With WC, we obtain for SSc2 (#164) (+2.4% uniaxial strain along [1-100]) a mean density of states in a window of roughly ±0.2 eV centred on E_F of 1.059 states/eV per atom, a mean Fermi velocity ⟨v_F⟩ of 2.156 10⁵ m/s, an E_strain of 4.042 meV per atom and a σ (uniaxial, tension positive) of 2.522 GPa.

With PBEsol, we obtain for NiSnO3 (nickel stannate) (#148) (-2.25% uniaxial strain along [11-20]) (remark: without LO-TO splitting) a highest optical phonon frequency at Γ of 596 cm^-1.

Calculations on AuInO2 (#194) with LDA yield a mean density of states in a window of roughly ±0.2 eV centred on E_F of 0.170 states/eV per atom.

Calculations on ordered Hf0.5Zr0.25Ti0.25O2 (#35) with DSH yield a theoretical bandgap energy of 5.32 eV.

Calculations on PtW (#51) with r2SCAN yield a theoretical bandgap energy of 0.00 eV.

With r2SCAN, we obtain for ordered Cs0.5Rb0.5O (#20) a mass per unit volume of 4.293 g/cm³, an average nearest-neighbor distance of 2.183 angstrom, a cell parameter a of 7.327 angstrom, a cell parameter along the b axis of 7.525 angstrom, a cell length c of 7.026 angstrom and a mean bond length at the Cs site for 6-fold coordination of 2.961 angstrom.

Calculations on CaPdO3 (Cmcm) with LDA yield a hole effective mass m_h* harmonically averaged over directions of 2.033 m₀.

Calculations on LuSc3O6 (R-3) with PET-OMat-S (machine-learned potential) yield an isotropic shear modulus μ (Hill approximation) of 73.37 GPa, a Young's modulus (Voigt–Reuss–Hill average) of 186.4 GPa, a C11 of 295.7 GPa, a C12 of 112.4 GPa, a C13 of 66.45 GPa and a C33 of 183.0 GPa.

With r2SCAN, we obtain for Br2Cl4Cs2Se (#139) (-3% biaxial strain in the (001) plane) an E_strain of 4.131 meV per atom and a mean in-plane stress σ_∥ (positive = tensile) of -0.725 GPa.

With r2SCAN+D3(BJ)-ATM, we obtain for MgBe2ZnSe2S2 (P2) a mean atomic volume of 18.8 Å3/atom.

Calculations on AlB3N3P (Cm) with r2SCAN yield a mean atomic volume of 9.9 Å3/atom.

Calculations on BBrClI (#11) with r2SCAN+D3(BJ) yield a mean atomic volume of 32.8 Å3/atom.

Calculations on ClFLi (#139) with HSE06 yield a theoretical minimum direct band gap of 3.151 eV.

With PBEsol, we obtain for ordered CdS0.2Se0.4Te0.4 (#160) a mean atomic volume of 23.6 Å3/atom.

Calculations on FHOZn (#62) with r2SCAN yield a mean atomic volume of 9.3 Å3/atom. As measured, FHOZn (Pnma) has a volume of 9.38 Å³/atom (diffraction).

Calculations on GeNa2PbSe4 (#8) (+2.25% biaxial strain in the (010) plane) with HSE06 yield a longest Ge bond length in the first coordination shell of 2.414 angstrom.

Calculations on ErOF (erbium oxyfluoride) (#129) with HLE17 yield a net magnetization of 1.00 Bohr magnetons per atom.

Calculations on Fe2Sb (#129) with HSE03 yield a mean atomic volume of 16.8 Å3/atom.

Calculations on AuCuGa2Se2Te2 (#5) with PBEsol yield a mean atomic volume of 25.4 Å3/atom.

Calculations on BaSr5O2S4 (Cm) with r2SCAN yield a mean atomic volume of 24.6 Å3/atom.

With r2SCAN+SOC, we obtain for BaFNiP (#129) a mean atomic volume of 18.7 Å3/atom.

With LDA (VWN), we obtain for As2Ca2SSr2 (#139) an average electron effective mass of 0.10 m₀.

With PBEsol, we obtain for Ag4Au4Ge (#139) a C44 of 39.84 GPa, a Poisson's ratio (Voigt–Reuss–Hill average) of 0.407, a longitudinal wave velocity of the polycrystalline aggregate of 3.476 km/s, a polycrystalline transverse sound velocity of 1.373 km/s and a Debye temperature from elastic constants of 180.8 K.

With PBEsol, we obtain for ordered Mg0.25Hg0.5Zn0.25Te (#156) (+1.12% shear strain between [11-20] and [0001]) (remark: without LO-TO splitting) a highest optical phonon frequency at Γ of 260 cm^-1.